Within DFT-PBEsol, Ba4PoTe3 (space group Pm-3m, no. 221) (under biaxial strain of +2.4% in the (001) plane) is found to have a static dielectric constant of 14.4.
ordered TiIn0.5Al0.5 (space group I-4m2, no. 119) was studied in DFT-HSE06, where its DOS within ~0.2 eV of E_F equals 0.334 states/eV per atom and its ⟨v_F⟩ equals 3.335 10⁵ m/s.
Within PET-MAD-S 1.6 (machine-learned potential), Na2AlI3 (space group Immm) (remark: without LO-TO splitting) is found to have a highest Γ-point phonon frequency of 144 1/cm.
CoNiAgAl (space group Pmm2, no. 25) was studied in r2SCAN+rVV10, where its ΔH_f equals 0.05 eV/atom.
Zr4InC2S (space group P-6m2, no. 187) was studied in DFT-r2SCAN, where its lattice parameter along the a axis equals 3.396 Å, its c lattice constant equals 13.59 Å, its calculated density equals 6.554 g/cm^3 and its average nearest-neighbor distance equals 2.468 Å.
Within DFT-PBEsol, ScYPt2 (space group P4/mmm, no. 123) is found to have a B_0 of 136 GPa.
Within EAM (force field), AgAl5 (space group P-3m1, no. 164) is found to have a lowest Γ-point phonon frequency excluding acoustic modes (imaginary reported as negative) of 50.21 1/cm.
Within GFN1-xTB (tight binding), Sn4Ge7Pb (space group P3m1, no. 156) (remark: without LO-TO splitting) is found to have a highest Γ-point phonon frequency of 242 1/cm.
La2CoRh2Ni (space group C2/m) (-0.8% uniaxial strain along [010]) was studied in r2SCAN+SOC, where its DOS within ~0.2 eV of E_F equals 0.721 states/eV per atom.
Within PBEsol+SOC, TiCoNi (space group Imma) is found to have a DOS within ~0.4 eV of E_F of 1.402 states/eV per atom, a maximum spin magnetic moment on a single atom of 0.545 Bohr magnetons and a maximum absolute m_orb over all atomic sites of 0.037 Bohr magnetons.
Within DFT-r2SCAN, BaPtZn2Si (space group I4mm, no. 107) is found to have a cell volume per atom of 20.6 Å^3/atom.
Ge2SO3 (space group Cm) was studied in BEEF-vdW, where its cell volume per atom equals 14.8 Å^3/atom.
In experiments on unstrained V2O5 (Pmmn), the volume is 12.80 Å³/atom (292 K, diffraction). Within r2SCAN+D3(BJ), β-V2O5 (space group P21/m, no. 11) (under biaxial strain of -2.4% in the (001) plane) is found to have a cell volume per atom of 11.0 Å^3/atom.
Within DFT-r2SCAN, K4Li4Te3Se (space group Pm) is found to have a ΔH_f of -1.26 eV/atom.
Hf2Ge (space group I4/mcm) (+1% uniaxial strain along [110], other dimensions held) was studied in DFT-r2SCAN, where its DOS within ~0.2 eV of E_F equals 0.319 states/eV per atom, its E_strained − E_unstrained equals 1.520 meV/atom and its σ_uniaxial (tensile > 0) equals 2.530 GPa.
Sr2TeH2 (space group I4/mmm, no. 139) was studied in PET-MAD-S 1.6 (machine-learned potential), where its lowest Γ-point phonon frequency excluding acoustic modes (imaginary reported as negative) equals 90.80 1/cm.
Within DFT (LDA), ordered CdSn0.5Ge0.5As2 (space group I-4, no. 82) is found to have a lowest Γ-point phonon frequency excluding acoustic modes (imaginary reported as negative) of 43.88 1/cm.
BaSr4N2Se2 (space group C2/m, no. 12) was studied in DFT-HSE06 (remark: without LO-TO splitting), where its highest Γ-point phonon frequency equals 378 1/cm.
Experimentally, SiS2 (bulk chain structure of edge-sharing tetrahedra, Ibam) has a highest zone-centre phonon of 630 cm⁻¹ (Raman). SiS2 (space group C2221, no. 20) was studied in DFT-PBEsol (remark: without LO-TO splitting), where its highest Γ-point phonon frequency equals 552 1/cm.
Within DFT-r2SCAN, ScAgAlSn (space group Pmmm) is found to have an electrical resistivity at 300 K of 11.3 μΩ cm.
Within DFT-HSE06, BaLaPd2P2 (space group P-3m1, no. 164) (pressurized to 3 GPa) (remark: without LO-TO splitting) is found to have a highest Γ-point phonon frequency of 282 1/cm.
Within DFT-r2SCAN, BaGeF4 (space group Amm2, no. 38) (remark: without LO-TO splitting) is found to have a highest Γ-point phonon frequency of 399 1/cm.
GeTiO3 (space group R-3) was studied in vdW-DF-cx, where its computed smallest direct gap equals 1.733 eV.
HfNbSe2Te2 (space group P-3m1, no. 164) (cell parameters taken from HfTiSe2Te2) was studied in rVV10, where its lowest Γ-point phonon frequency excluding acoustic modes (imaginary reported as negative) equals 28.39 1/cm.